Q: What does rVV10 give for PdAlF6 (space group C2/m)?
A: The bulk modulus is 49 GPa.

Task: estimate the GGA-PBEsol result for ZnPbSn2Te4 (space group P2/m).
Answer: elastic Debye temperature 184.7 K

Task: estimate the GW (G0W0 from r2SCAN) result for GeSi7 (space group Cm) (-2.4% biaxial strain in the (001) plane).
Answer: calculated smallest direct gap 1.568 eV

Q: What does r2SCAN+SOC give for AuInTe2 (space group P1) (+1.6% biaxial strain in the (001) plane)?
A: The energy relative to the unstrained cell is 2.464 meV/atom and the mean in-plane stress, positive in tension is 0.752 GPa.

Q: What does r²SCAN give for CdZn2S3 (space group Imm2)?
A: The density is 4.404 g/cm³, the mean distance to the nearest neighbour is 2.365 Å, the lattice constant a is 3.900 Å, the lattice constant b is 11.77 Å, the lattice constant c is 5.576 Å and the mean distance from the S site to its 4 nearest neighbours is 2.405 Å.

Task: estimate the r2SCAN+D3(BJ)-ATM result for ZnAl4Sb4S (space group R3m) (+3.38% shear strain between [0001] and [1-100]).
Answer: energy relative to the unstrained cell 2.652 meV/atom and shear stress 0.907 GPa

Q: What does GFN1-xTB (tight binding) give for Nb6W (space group C2/m) (remark: without LO-TO splitting)?
A: The top optical phonon is 190 cm⁻¹.

Task: estimate the GGA-PBEsol result for GdIr2Ga2 (space group I4/mmm) (+2% uniaxial strain along [001]).
Answer: lowest optical phonon at the zone centre (negative if imaginary) 69.99 cm⁻¹

Q: What does HSE give for ZrSi2C3 (space group Imm2) (-1.5% uniaxial strain along [010]) (remark: without LO-TO splitting)?
A: The top optical phonon is 811 cm⁻¹.

Task: estimate the r²SCAN result for In4GaAs4Sb (space group R3m) (on the lattice of In4GaP4Sb).
Answer: lowest optical phonon at the zone centre (negative if imaginary) 22.71 cm⁻¹

Q: What does HSE give for Ru2CuAl3 (space group Cmmm)?
A: The volume is 13.1 Å³ per atom.

Task: estimate the HSE result for Rb2Li4PSb (space group Pmm2).
Answer: calculated smallest direct gap 1.176 eV

Q: What does r2SCAN+D3(BJ) give for SiP (space group R-3m)?
A: The lattice constant a is 3.520 Å, the lattice constant c is 22.65 Å, the density is 2.421 g/cm³, the mean distance to the nearest neighbour is 2.259 Å and the mean distance from Si to its 4 nearest neighbours is 2.276 Å.
When SiP (Cmc21) is measured, the density is 2.4 g/cm³ (powder).

Task: estimate the PBEsol+DMFT result for NbV3C4 (space group Pm-3m).
Answer: largest lasting moment of a d shell in the paramagnet 0.159 μB, largest instantaneous moment of a d shell 1.739 μB and mass enhancement of the quasiparticles 1.190

Task: estimate the LDA result for Sr2PdCuN (space group P4/mmm).
Answer: density of states within about 0.2 eV of the Fermi level 0.253 states/eV per atom

Task: estimate the r²SCAN result for Cd2STe (space group R-3m).
Answer: volume 24.1 Å³ per atom

Q: What does vdW-DF2 give for AlB2-type chromium diboride (space group P6/mmm) (+2.25% biaxial strain in the (11-20) plane, other dimensions held)?
A: The density of states within about 0.2 eV of the Fermi level is 0.614 states/eV per atom, the mean Fermi velocity is 2.890 10⁵ m/s, the spin polarisation near the Fermi level is 56.07 % and the largest spin moment on one atom is 1.864 μB.
Experimentally, CrB2 (P6/mmm) has an ordered moment of 0.5 μB (for Cr, in a cycloidal order, by neutron scattering, on a very thin sample).

Q: What does r²SCAN give for Cs4HCl2Br (space group P2/m)?
A: The volume is 42.9 Å³ per atom.

Q: What does GGA-PBEsol give for CuAgGeS2Te (space group Cm) (-1.5% biaxial strain in the (010) plane) (remark: without LO-TO splitting)?
A: The top optical phonon is 381 cm⁻¹.

Task: estimate the GGA-PBEsol result for Rb2MgSnSe4 (space group I-4).
Answer: mean electron mass 0.30 electron masses

Task: estimate the MACE-MPA-0 (machine-learned potential) result for K2SnH6 (space group Fm-3m).
Answer: volume 15.7 Å³ per atom

Q: What does SevenNet-l3i5+D3(BJ) (machine-learned potential) give for BaSb2B2O7 (space group R32) (remark: without LO-TO splitting)?
A: The top optical phonon is 993 cm⁻¹.

Q: What does GGA-PBEsol give for CdBr3 (space group C2)?
A: The lowest optical phonon at the zone centre (negative if imaginary) is 23.85 cm⁻¹, the mean electronic relative permittivity is 3.804 and the long-wavelength refractive index (mean over directions) is 1.950.

Task: estimate the evGW0@r2SCAN result for CuGa3As2Te2 (space group P-4m2).
Answer: calculated band gap 0.74 eV